Calculated properties

ordered In₀.₂₅Ga₀.₇₅Se in P3m1, No. 156 by PBEsol+D3 -> atomic volume 24.6 Å^3/atom
B20 rhodium silicide in P2₁3, No. 198 by DFT (LDA) -> atomic volume 12.6 Å^3/atom [measured: RhSi (P21/c): volume 13.04 Å³/atom (diffraction)]
Ru₃Ir₂Co in P3̄m1, No. 164, +0.75% uniaxial strain along [0001] by PET-OMat-S (machine-learned potential) -> atomic volume 13.7 Å^3/atom
silicon dioxide in C2/c, No. 15, +1.5% uniaxial strain along [001] by DFT-PBE -> atomic volume 15.9 Å^3/atom [measured: unstrained SiO2 (C2/c): volume 17.22 Å³/atom (diffraction)]
K₅NaS₃ in P6̄2m, No. 189 by DFT-PBE -> atomic volume 33.8 Å^3/atom
Zr₄VC₅ in R3̄m, No. 166, +0.75% biaxial strain in the (0001) plane by PET-MAD-S 1.6 (machine-learned potential) -> atomic volume 12.4 Å^3/atom
SnSi₅ in I4̄m2, No. 119 by GFN1-xTB (tight binding) -> atomic volume 23.4 Å^3/atom
HfCrC₂ in R3̄m, No. 166 by MACE-MPA-0 (machine-learned potential) -> atomic volume 10.2 Å^3/atom
W2SeO9 in Cmmm by MACE-MPA-0 (machine-learned potential) -> atomic volume 14.7 Å^3/atom
Cd₃Al₂Sn₃C₂ in P6̄m2, No. 187, at 3 GPa by DFT-r2SCAN -> atomic volume 20.6 Å^3/atom
Ga₃InAlN₅ in Cm, No. 8 by DFT-PBEsol -> atomic volume 9.9 Å^3/atom
ordered Cd₀.₇₅Hg₀.₂₅Se in R3m, No. 160 by PET-OMAD-S (machine-learned potential) -> atomic volume 28.3 Å^3/atom